DFT results

EuCu4P3 (space group P4/mmm, #123) / r2SCAN / max. atomic moment: 6.70 μ_B / μ_0M_s: 0.65 T / abs((N_↑ − N_↓)/(N_↑ + N_↓)) at EF: 8 % / E(lowest non-FM order) − E(FM): 5 meV per magnetic atom
CaB2O4 (space group C2/c, #15), spin polarization neglected / r2SCAN+U / formation energy: -2.97 eV/atom; vs measured: CaB2O4 (Pbcn): formation enthalpy -2030.9 kJ/mol (single crystal, 298 K)
SrFe2S4 (space group I422, #97) / r2SCAN linear response, Monte Carlo / linear-response Néel temperature TN: 593 K
ordered K0.5Na0.5NbO3 (space group Pm, #6) / HSE06 / calculated direct band gap: 3.75 eV
Cd2Mn5Fe2S10 (space group C2, #5) / r2SCAN+rVV10 / net spin moment: 0.00 μ_B/atom
Ag5Fe3In2S10 (space group Pm, #6) / r2SCAN / V/N: 22.3 A^3/atom
Co2IrAs3S3 (space group P2_1, #4) / HSE06 / calculated direct band gap: 1.82 eV
BaAu2S2 (space group I4/mmm, #139) / HSEsol / calculated direct band gap: 1.00 eV / density: 9.17 g/cm^3 / decomposition energy (negative if stable): 297 meV/atom; vs measured: BaAu2S2 (I41/amd): optical gap 2.49 eV (at an unstated temperature)
Na3Cr4O8 (space group R-3m, #166) / r2SCAN / V/N: 10.7 A^3/atom
CaBeSiO4 (space group I-4, #82) / HSE06 / V/N: 11.6 A^3/atom
V2O5 (space group Fdd2) / r2SCAN+U / density: 2.38 g/cm^3; vs measured: V2O5 (Pmmn): density 3.35 g/cm³ (298 K)
BaIn2Po4 (space group I422, #97) / r2SCAN / calculated direct band gap: 1.08 eV
TiNiSb (space group F-43m, #216) / r2SCAN / density: 7.34 g/cm^3 / E_coh per atom: 4.51 eV/atom / DOS(EF): 0.94 per eV per atom
La7Pt4As6 (space group R-3m, #166) / r2SCAN / density: 8.26 g/cm^3 / decomposition energy (negative if stable): 21 meV/atom / E_coh per atom: 5.54 eV/atom / DOS(EF): 0.29 per eV per atom
Ti2Cd4O (space group P-3m1, #164) / r2SCAN / V/N: 16.9 A^3/atom
Ba2FeTiO6 (space group I4/mmm, #139) / r2SCAN+U / density: 6.21 g/cm^3 / decomposition energy (negative if stable): 33 meV/atom / DOS(EF): 0.07 per eV per atom
Li3TaS4 (space group Pmn2_1, #31) / PBE / calculated direct band gap: 2.96 eV
Pb2MnReO6 (space group R3m, #160) / r2SCAN+rVV10 / max. atomic moment: 3.95 μ_B / μ_0M_s: 0.36 T / abs((N_↑ − N_↓)/(N_↑ + N_↓)) at EF: 100 % / E(lowest non-FM order) − E(FM): 37 meV per magnetic atom
Fe2InCrS6 (space group C2/c, #15) / r2SCAN / formation energy: -0.63 eV/atom
RbMnSe2 (space group I-4m2, #119) / r2SCAN+rVV10 / max. atomic moment: 3.92 μ_B / μ_0M_s: 0.42 T / abs((N_↑ − N_↓)/(N_↑ + N_↓)) at EF: 100 % / E(lowest non-FM order) − E(FM): 24 meV per magnetic atom
CsAu (space group F-43m) / PBE / formation energy: -0.23 eV/atom
TlClO2 (space group P-42_1m, #113) / r2SCAN+rVV10 / density: 6.34 g/cm^3 / decomposition energy (negative if stable): 408 meV/atom / E_coh per atom: 2.61 eV/atom
Na4SiSe4 (space group P42/nmc) / r2SCAN+rVV10 / compression modulus: 19 GPa
SrTl2 (space group P6_3/mmc, #194) / the RPA on formation and cohesion (on PBEsol's orbitals) / random-phase-approximation (RPA) formation energy: -0.36 eV/atom / RPA cohesive energy: 2.29 eV/atom